DFT results

NaHO [P4/nmm] / HSE06+D3 / atomic volume 10 Å³ per atom [measured: NaHO (P21/m): volume 10.98 Å³/atom (diffraction)]
orthorhombic SnNiCuAg [No. 47] / DFT-r2SCAN / ΔHf 0.1 eV atom⁻¹
rhombohedral MoFeMn2O6 [No. 146] / r²SCAN-L (remark: doubtful: the run may have ended in a false, metastable or unconverged electronic or spin state) / max. atomic spin moment ms 4.163 Bohr magnetons [measured: ordered moment 4 μB (for Mn, 10 K, powder neutron diffraction)]
trigonal Zr6CO2 [No. 162], keeping the Ti6CO2 lattice / PET-MAD-S 1.6 (machine-learned potential) / elastic stiffness coefficient c44 149.7 GPa / Hill-averaged Poisson ratio 0.361 / longitudinal sound velocity vl (polycrystalline) 8.171 km s⁻¹ / isotropic aggregate VS 3.815 km s⁻¹ / ΘD (elastic) 553.7 K
tetragonal BiFeO4 [No. 88] / DFT (LDA) (remark: doubtful: it includes the strain energy of another functional's geometry) / ΔHf -1.2 eV atom⁻¹
rhombohedral C3H12AlN [No. 160], under 2 GPa / r²SCAN+D3(BJ) / calculated lowest direct bandgap 6.002 eV
rhombohedral Al4CuCo2Pt [No. 166] / DFT-r2SCAN / atomic volume 12 Å³ per atom
orthorhombic GaAlLi2K4P4 [No. 23], +0.75% (001) biaxial strain / DFT-PBEsol / strain-induced change in total energy 0.450 meV per atom / average in-plane stress (tensile positive) 0.470 GPa